{"compound": "TiMo", "space_group": "Cmmm", "method": "DFT-LDA", "average volume per atom [Å3/atom]": 15.0}
{"compound": "YScAl₂N₄", "space_group": "Cmmm", "system": "at 16 GPa", "method": "PET-MAD-S 1.6 (machine-learned potential)", "average volume per atom [Å3/atom]": 10.3}
{"compound": "HfTiO₄", "space_group": "I4₁md", "method": "DFT-LDA", "average volume per atom [Å3/atom]": 11.1}
{"compound": "GdLaO₃", "space_group": "P3m1", "method": "GGA-PBEsol", "average volume per atom [Å3/atom]": 14.9}
{"compound": "ZrWN₂", "space_group": "R3̄m", "method": "r²SCAN", "average volume per atom [Å3/atom]": 11.0}
{"compound": "KAuCl₂", "space_group": "Amm2", "method": "SevenNet-l3i5 (machine-learned potential)", "average volume per atom [Å3/atom]": 26.9}
{"compound": "BaPbZr₂O₆", "space_group": "I4mm", "method": "GGA-PBEsol", "average volume per atom [Å3/atom]": 14.5}
{"compound": "GeSb₂Se₂Te₂", "space_group": "Imm2", "method": "rev-vdW-DF2", "average volume per atom [Å3/atom]": 30.8}
{"compound": "Cd₂SSe", "space_group": "P4̄m2", "method": "DFT-LDA", "average volume per atom [Å3/atom]": 25.3}
{"compound": "PbCd₃Se₂Te₂", "space_group": "Pm", "method": "DFT-LDA", "average volume per atom [Å3/atom]": 31.3}
{"compound": "W", "space_group": "Im-3m", "method": "r²SCAN", "average volume per atom [Å3/atom]": 15.9, "experiment": "volume 15.85 Å³/atom (diffraction)"}
{"compound": "Sb₂S₂Te", "space_group": "I4/mmm", "system": "at 8 GPa", "method": "r²SCAN", "average volume per atom [Å3/atom]": 22.8}
{"compound": "trigonal Te", "space_group": "P3₂21", "system": "+1% uniaxial strain along [1-100]", "method": "r²SCAN+D4", "average volume per atom [Å3/atom]": 34.8, "experiment": "unstrained Te (P3121): volume 33.99 Å³/atom (diffraction)"}
{"compound": "MgAl2S4", "space_group": "Fd-3m", "method": "SevenNet-0+D3(BJ) (machine-learned potential)", "average volume per atom [Å3/atom]": 18.4, "experiment": "MgAl2S4 (Pnma): volume 19.10 Å³/atom (diffraction)"}
{"compound": "Mg4SnGe", "space_group": "P4/mmm", "method": "GGA-PBE", "average volume per atom [Å3/atom]": 24.4}
{"compound": "Zr₂VCN₂", "space_group": "P3̄m1", "method": "PET-OMat-S (machine-learned potential)", "average volume per atom [Å3/atom]": 11.4}
{"compound": "C14 TiMn₂", "system": "-2.25% biaxial strain in the (0001) plane", "method": "r²SCAN", "average volume per atom [Å3/atom]": 12.1, "experiment": "unstrained TiMn2 (P63/mmc): volume 13.27 Å³/atom (diffraction)"}
{"compound": "TiGeCSi", "space_group": "P3m1", "method": "PET-OMAD-S (machine-learned potential)", "average volume per atom [Å3/atom]": 15.8}
{"compound": "YGa₂AlN₄", "space_group": "Pm", "system": "-2.4% biaxial strain in the (001) plane", "method": "DFT-LDA", "average volume per atom [Å3/atom]": 12.0}
{"compound": "Sc₄Ga₃N₇", "space_group": "C2/m", "method": "GGA-PBEsol", "average volume per atom [Å3/atom]": 10.5}
{"compound": "TiSi₂O₆", "space_group": "C222", "method": "PET-OMat-S+D3(BJ) (machine-learned potential)", "average volume per atom [Å3/atom]": 15.8}
{"compound": "TiAl", "space_group": "P6̄m2", "system": "+1% biaxial strain in the (0001) plane", "method": "DFT-LDA", "average volume per atom [Å3/atom]": 15.9}
{"compound": "LiCrSi₂O₆", "space_group": "C2/c", "system": "spins ferromagnetic", "method": "r²SCAN", "average volume per atom [Å3/atom]": 10.2, "experiment": "LiCrSi2O6 (C2/c): volume 10.15 Å³/atom (335 K, diffraction)"}
{"compound": "TaNbO₅", "space_group": "C2/m", "system": "at 6 GPa", "method": "r²SCAN", "average volume per atom [Å3/atom]": 13.5}